First-principles data

## AgSnBr3 (space group P1), on the lattice of AgSnCl3
HSE06 results
calculated band gap: 2.9 eV

## B2 GaCo, (111)-plane biaxial strain: +3%
r2SCAN-L results
volume: 12 Å³ per atom
measured: unstrained GaCo (Pm-3m): volume = 11.98 Å³/atom (diffraction)